Calculated properties

CuScS₂ [#166] was studied in r²SCAN, where its volume equals 21.7 Å3/atom. In the lab, CuScS2 (P3m1) shows a volume of 18.40 Å³/atom (diffraction).

RhAsSe [#198] was studied in r2SCAN+rVV10, where its volume equals 17.6 Å3/atom.